[LDA] Ge3Sn3N8 in P-6: me* = 0.21 mₑ
[TPSS] InGa2Al2As5 in Imm2, (010) surface, 4.0 Å film: ionization potential = 5.23 eV
[PW91] HfWCN in P3m1, Zr substituting for Hf, 1 in 9 (remark: doubtful: it includes the strain energy of another functional's geometry): ΔE_sub = 0.08 eV
[r²SCAN] LaSb2As3 in Amm2, tin on the arsenic site (SnAs) (next to 6 Sb), +1.5% biaxial strain in the (10-10) plane (indexed on the ordered cell), 8.33% Sn doping: N(E) within ~0.4 eV of EF = 0.370 states/eV per atom
[r2SCAN+D3(BJ)] zinc-blende boron phosphide in F-43m, (110) facet, 20.8 Å thick layer: theoretical Eg = 0.59 eV [lab value: bulk BP (zinc blende, F-43m): band gap 2.0 eV]
[LDA] SnSiTe in P4/nmm, P substituting for Te, 1 in 8: N(E) within ~0.4 eV of EF = 0.409 states/eV per atom
[PBEsol] AgIn, (100) film, approximately 7 Å thick, indexed in the ordered unit cell, with Al on the outermost In sites (remark: doubtful): N(E) within ~0.2 eV of EF = 0.333 states/eV per atom
[vdW-DF] NaCl-type lanthanum monoselenide: cell volume per atom = 30.2 Å^3/atom [lab value: volume 27.82 Å³/atom (diffraction)]
[PBEsol] CuBi in P6_3/mmc: E_form = 0.08 eV/atom
[SevenNet-l3i5 (machine-learned potential)] Rb2SiF6 (rubidium fluorosilicate) in Fm-3m, (110) facet, 6.1 Å thick layer: surface energy = 0.17 J m-2
[PBEsol] Ga2Al2As3Sb in R3m, (11-20) facet, 6.1 Å thick layer: electron affinity = 4.98 eV
[HSE06] InGaAlAs3 in Imm2, (100) facet, 6.2 Å thick layer: theoretical smallest direct gap = 1.384 eV
[PBE] orthorhombic distrontium silicide in Pnma, (010) facet, 7.7 Å thick layer: surface energy = 0.62 J m-2
[LDA] ScGaAlInO6 in R3, lead on the scandium site (PbSc), 1/4 substitution: ΔE_sub = 7.61 eV
[PBE] LiAg3Cl4 in C2/m, (100) surface, 19.1 Å film: surface energy = 0.22 J m-2
[r²SCAN] Al3As2Sb in P3m1, (11-20) facet, 4.1 Å thick layer: mean nearest-neighbor separation = 2.429 Å, geometric slab thickness excluding atomic radii = 2.949 Å, smallest interatomic separation = 2.385 Å